Calculated properties

* RhSr₈Zn₂ (space group C2/m, no. 12): r²SCAN+rVV10 electronic density of states at the Fermi level N(EF) 0.62 per eV per atom, unrenormalized Sommerfeld coefficient γ0 16.1 mJ/(mol K²)
* AlGeSe (space group R3̄m, no. 166): r²SCAN with spin–orbit coupling (remark: The undoped crystal's own electrons and holes change the coefficient by 10 μV/K or more up to 10¹⁸ per cm³ at 900 K, and the second set's often at heavier doping and lower temperature too. Those values hang on the gap, and on giving electrons and holes the same relaxation time. r2SCAN usually makes a gap too narrow. HSE06 gives these bands a gap of 1.27 eV) 900 K thermoelectric power (TEP) without doping 30 μV K⁻¹
* B₃MnMo₃ (space group Cmcm, no. 63): r²SCAN with spin–orbit coupling orbital moment of Mn for a-axis magnetisation 0.039 μB, Mn orbital moment for magnetization along the b axis 0.029 μB
* CrSb₂Sc₆ (space group P6̄2m, no. 189): r²SCAN with spin–orbit coupling MAE per unit volume -0.0053 MJ/m³, MCA energy -0.0068 meV per magnetic atom
* As₄HgIn₄Se (space group R3m, no. 160): r²SCAN+rVV10 single-axis rms displacement u_rms (Hg, 298 K) 0.187 Å, single-axis rms displacement u_rms (In, 298 K) 0.121 Å, single-axis rms displacement u_rms (As, 298 K) 0.114 Å, single-axis rms displacement u_rms (Se, 298 K) 0.138 Å
* RbEuI3 (space group Cmcm): r²SCAN+U Curie-Weiss temperature θCW -0.43 K
* DyO₃V (space group P2₁/c, no. 14): HSE (remark: 4f levels left out) calculated Eg (direct) 2.79 eV
* BaMg₅Sb₄ (space group P3̄m1, no. 164): HSE06 with spin–orbit coupling intrinsic carrier conc. (T = 300 K) 3.6e+13 cm^-3
* AuLa₅Se₄ (space group Immm, no. 71): r²SCAN+rVV10 principal component of the electric field gradient at the gold site -23.4 ×10²¹ V/m², electric field gradient asymmetry η at the gold nucleus 0.67, magnitude of e²qQ/h at the Au site 309 MHz, highest nuclear quadrupole resonance frequency of gold 165 MHz
* MoPdTi₆ (space group I4/mmm, no. 139): r²SCAN Curie-Weiss temperature θCW 39 K
* CdCl₂EuH₂O₂ (space group P3m1, no. 156): r²SCAN+U Curie point Tc 6.6 K, T_MFA 13 K, Curie-Weiss temperature θCW 13 K, width of the magnon spectrum 1.4 meV, spin-wave stiffness 1.1 meV Å², exchange stiffness 0.02 pJ/m
* vanadium(IV) telluride (VTe₂) (space group C2/m, no. 12): r²SCAN with spin–orbit coupling MAE per unit volume 0.094 MJ/m³, MCA energy 0.045 meV per magnetic atom
* AgLa₂Pt₄Sb₃ (space group P4̄m2, no. 115): r²SCAN principal component of the electric field gradient at the lanthanum site -0.04 ×10²¹ V/m², electric field gradient asymmetry η at the lanthanum nucleus 0.79, magnitude of e²qQ/h at the La site 0.204 MHz, highest nuclear quadrupole resonance frequency of lanthanum 0.041 MHz
* AgAu2Sn2 (space group Immm): r²SCAN electric field gradient asymmetry η at the silver nucleus 0.30, principal component of the electric field gradient at the gold site 5.83 ×10²¹ V/m², electric field gradient asymmetry η at the gold nucleus 0.25, magnitude of e²qQ/h at the Au site 77.2 MHz, highest nuclear quadrupole resonance frequency of gold 39.0 MHz
* TiCrP (space group P-62m): r²SCAN spin-wave stiffness 755 meV Å², exchange stiffness 2.3 pJ/m
* AlO₈Te₂V (space group P2₁/c, no. 14), based on the r²SCAN-rVV10 crystal structure: evGW0 calculated Eg (direct) 4.94 eV; vs observed: band gap = 2.9 eV (UV-vis diffuse reflectance)